formula	symmetry	system	functional	remark	result	observed
cadmium chromium sulfide thiospinel	-	spins alternating (001) planes	DFT-PBEsol	-	magnetic moment per atom 0.00 μ_B/atom	CdCr2S4 (Fd-3m): net moment = 0.857 μB/atom (at 2 K, by SQUID magnetometry, on a single crystal)
CsLiTeO4	I-4	-	PET-MAD-S 1.6 (machine-learned potential)	-	mean atomic volume 20.5 Å^3/atom	-
Sn2SSe3	-	sheet	rSCAN	doubtful	ionization potential 6.55 eV	-
MgSiN2 (magnesium silicon nitride)	#160	-	GW (G₀W₀@PBEsol)	-	calculated direct gap E_g,dir 3.141 eV	MgSiN2 (Pna21): smallest direct gap = 6.35 eV (film, optical transmittance)
CH	#164	-	r2SCAN+rVV10	-	ρ 1.712 g/cm³; mean nearest-neighbour distance 1.107 Å; a 2.526 Å; unit-cell parameter c 4.569 Å; mean radius of the first coordination shell around the carbon site 1.107 Å	-
L21 VMn2Al	-	-	BLYP	doubtful	density of electronic states g(E) within roughly 0.2 eV on either side of the Fermi level 0.762 states/eV per atom; average band velocity magnitude at E_F 2.059 10⁵ m/s; near-E_F spin polarization -95.66 %; largest on-site spin moment 1.422 μB	ordered moment = 1.5 μB (L21, for Mn, 298 K, neutron powder diffraction)
diamond cubic tin	-	-	WC	-	Poisson's ratio (Voigt–Reuss–Hill average) 0.286; Vickers hardness (empirical model) 3.170 GPa; speed of sound (longitudinal, polycrystalline) 3.552 km/s; aggregate shear-wave velocity V_S 1.944 km/s; Debye temperature from elastic constants 196.4 K	Debye temperature = 210 K (gray); Sn (I41/amd): Poisson's ratio = 0.36, Vickers hardness = 5 kgf/mm², or 0.049 GPa, longitudinal speed of sound = 3380 m/s (293 K), transverse speed of sound = 1670 m/s (298 K, rolled)
tin cadmium oxide (Sn2CdO3)	#35	-	PBE+D3(BJ)	-	density of electronic states g(E) within roughly 0.4 eV on either side of the Fermi level 0.083 states/eV per atom	-
potassium praseodymium hydride (KPrH2)	#164	at 1.5 GPa	DFT-PBEsol	-	a 3.362 Å; unit-cell parameter c 6.732 Å; ρ 4.587 g/cm³; mean nearest-neighbour distance 2.506 Å	-
GeZrO4	R-3m	-	MACE-MPA-0+D3(BJ) (machine-learned potential)	doubtful: it relaxed to a cell whose proportions differ from the given one's by over 8%	formation energy per atom -2.41 eV per atom	-
LiBiO3 (lithium bismuthate)	#12	-	DFT-PBE	-	electron effective mass 0.38 m_e	-
Cu2InAlS4	I-4	-	DFT-PBEsol	-	calculated direct gap E_g,dir 0.798 eV	-